Within TPSS, Ba2SnNbO6 (Fm-3m) is found to have a computed band gap of 0.0 eV.
Be2STe (I-42d) (+2.4% biaxial strain in the (001) plane) was studied in mBJ, where its computed band gap equals 2.8 eV.
Y3AsTe2 (P-3m1, No. 164) (biaxial ε∥ = -0.75%, (0001) plane) was studied in DFT-HSE06, where its computed band gap equals 0.0 eV.
Within OFR2, MoZn2Al (P4/mmm, No. 123) (shear strain of +3% between the [100] and [001] directions) is found to have a computed band gap of 0.0 eV.
Na2H2ClF3 (Pm, No. 6) (biaxial ε∥ = +4.5%, (001) plane) was studied in M11-L, where its computed band gap equals 4.0 eV.
ScIn2N3 (P-3m1, No. 164) (biaxial ε∥ = -0.75%, (0001) plane) was studied in DFT (LDA), where its computed band gap equals 1.2 eV.
In the lab, CuInS2 (chalcopyrite, I-42d) shows a band gap of 1.53 eV. Within sX-LDA, CuInS2 (P3m1) is found to have a computed band gap of 0.0 eV.
CuC2NH2Br (P-1, No. 2) (biaxial ε∥ = -1.2%, (010) plane) was studied in HLE16, where its computed band gap equals 1.3 eV.
Within DFT-PBEsol, ordered Hf2Te0.25Se0.25S0.5 (Imm2, No. 44) is found to have a computed band gap of 0.0 eV.
Within DFT-HSE06, ordered Sn0.25Ge0.75Te2 (P-4, No. 81) is found to have a computed band gap of 0.5 eV.
As measured, WS2 (layered van der Waals crystal, P63/mmc) has a band gap of 1.4 eV (300 K, ionic liquid-gated ambipolar transistor transfer curves). WS2 (R-3m, No. 166) was studied in DFT-HSE06, where its computed band gap equals 0.0 eV.
Within PBEsol+D3(BJ), Au2GaBS4 (I-4, No. 82) is found to have a computed band gap of 0.7 eV.
In the lab, LiZnPS4 (I-4) shows an optical gap of 3.38 eV (at an unstated temperature). LiZnPS4 (I-4, No. 82) was studied in rSCAN, where its computed band gap equals 3.0 eV.
Within DD-r²SCANH, ordered SiSbTe1.5Se1.5 (P1, No. 1) is found to have a computed band gap of 1.1 eV.
AgCu5 (R32) (on the lattice of RhCu5) was studied in HSE12s+SOC, where its computed band gap equals 0.0 eV.
NaGaO2 (I-42d, No. 122) was studied in DD-r²SCANH, where its computed band gap equals 6.2 eV.
Within HSE12s, V8CrW3 (C2/m, No. 12) is found to have a computed band gap of 0.0 eV.
ordered RbLi2P0.5Sb0.5 (Pmm2, No. 25) (with the lattice vectors of Cs2Li4PSb) was studied in PBEsol+D4, where its computed band gap equals 0.4 eV.
BiBr3 (C2/m) was studied in PBE0, where its computed band gap equals 4.2 eV.
Experimentally, VC0.5 (alloy, orthorhombic, Pbcn) has a band gap of 0 eV (a metal, no gap). Within r²SCAN+SOC, CV2 (P-3m1, No. 164) is found to have a computed band gap of 0.0 eV.
Rb2CdO2 (Ibam, No. 72) was studied in r²SCANh, where its computed band gap equals 2.6 eV.
Within r²SCAN+rVV10, Zn2HfO4 (Imma) is found to have a computed band gap of 2.7 eV.
ScCu2GaO4 (P-3m1, No. 164) was studied in DFT-HSE06, where its computed band gap equals 2.5 eV.
RbBaHgSb (F-43m) was studied in DFT-HSE06, where its computed band gap equals 1.2 eV.